First-principles data

formula & symmetry & case & method & remark & theoretical bandgap [eV] & lab value \\
\hline
Al$_3$P$_2$As & #8 & - & GGA-PBE & - & 1.89 & - \\
WVO$_4$ & #65 & (100)-oriented surface, film thickness 6.6 Å & GGA-PBEsol & not the ground state & 0.00 & - \\
Cu$_2$SnS$_3$ & #9 & - & SCAN & - & 0.00 & - \\
GaAlB$_2$N$_4$ & #156 & (11$\bar{2}$0)-oriented surface, film thickness 5.7 Å & GGA-PBEsol & - & 2.08 & - \\
rock-salt ScN & - & (001)-oriented surface, film thickness 15.8 Å & GGA-PBE & - & 0.00 & bulk ScN (Fm-3m): band gap 0.9 eV \\
MnVBi$_2$ & #164 & (11$\bar{2}$0)-oriented surface, film thickness 8.4 Å & GGA-PBE & - & 0.00 & - \\
TiNbRu2 & Fm-3m & (110) surface, 8.7 Å film & r²SCAN & - & 0.00 & - \\
MoReSe$_4$ & #8 & freestanding sheet, 1-layer & LDA & - & 0.00 & - \\
SnPb$_2$Se$_2$Te & #71 & - & HSE06 & doubtful: the step to a band edge, which was taken from another method's bands, may not hold here & 0.00 & - \\
WMoO$_4$ & #8 & freestanding sheet, 1-layer & HSE06@PBE & - & 1.94 & - \\
Na$_4$Li$_2$ZnGa$_2$ & #8 & - & AM05 & - & 0.00 & - \\
PbS & P63mc & (10-10) surface, 14.2 Å film & PW91 & - & 0.62 & bulk PbS (Fm-3m): band gap 0.39 eV (300 K) \\
SnGeO4 & I41md & (110) surface, 4.7 Å film & HSE06 & - & 3.51 & - \\
MgZnO$_2$ & #123 & (110)-oriented surface, film thickness 4.2 Å & GGA-PBEsol & - & 1.23 & MgZnO2 (alloy, P63mc): band gap 4.5 eV (film) \\
Mg$_2$SSe & #166 & (11$\bar{2}$0)-oriented surface, film thickness 9.4 Å & HSE06@PBE & - & 2.05 & - \\
MgAl5 & - & (010) film, about 7 Å thick ({110} on the underlying cubic axes), with In for the outermost Al & PBE+D4 & - & 0.00 & - \\
LiRuIn$_2$ & #225 & (110)-oriented surface, film thickness 11.4 Å & GGA-PBE & - & 0.00 & - \\
YNaOS & #156 & (11$\bar{2}$0)-oriented surface, film thickness 4.2 Å & GGA-PBE & - & 2.67 & - \\
InGaAlAsSb$_2$ & #8 & - & revPBE & doubtful: the gap is so narrow that the bands may be crossed or inverted & 0.14 & - \\
monoclinic HfO2 & P21/c & (001) surface, 5.2 Å film & HSE06 & - & 5.92 & bulk HfO2 (monoclinic, P21/c): band gap 5.7 eV \\
Sc$_2$AlN$_3$ & - & (10$\bar{1}$0) slab, film thickness ~8 Å, {211}-oriented with respect to the parent cubic axes, Lu in place of the outermost Sc & GGA-PBE & - & 0.49 & - \\
LaSO & #64 & (110)-oriented surface, film thickness 10.7 Å & HSE06+D3(BJ) & - & 2.81 & bulk LaSO (Cmce): band gap 2.56 eV (powder, diffuse reflectance) \\
Bi$_3$SbTe$_6$ & #8 & - & HSE06 & - & 0.44 & - \\
WZrSi2 & - & (010) film, about 10 Å thick (on the ordered crystal's own axes), with Ta for the outermost Zr & r²SCAN & - & 0.00 & - \\
NaAg$_4$Br$_5$ & #12 & (100)-oriented surface, film thickness 12.0 Å & GGA-PBE & - & 0.81 & - \\
α-GeSe & - & freestanding sheet, 3L & HSE06@PBE & - & 1.36 & GeSe (Pnma): band gap 1.26 eV (nanostructure, 4 layers, diffuse reflectance) \\
CdO & - & (001) slab, ~12 Å thick, outermost Cd replaced by Fe & GGA-PBE & - & 0.00 & - \\
HfSnGeSiO$_8$ & #5 & - & HSE06@PBE & - & 5.19 & - \\
WC-type MoP & - & (11$\bar{2}$0)-oriented surface, film thickness 4.8 Å & optB88-vdW & - & 0.00 & bulk MoP (P-6m2): band gap 0 eV (a metal, no gap) \\
BaH$_2$ & #62 & - & optB88-vdW & - & 2.89 & - \\
tetragonal scheelite BiVO$_4$ & - & (001)-oriented surface, film thickness 11.8 Å & HSE06 & - & 3.46 & - \\
4H-SnSe$_2$ & - & freestanding sheet, 2L & PBE+D3(BJ) & - & 0.62 & bulk SnSe2 (trigonal, P-3m1): band gap 0.97 eV \\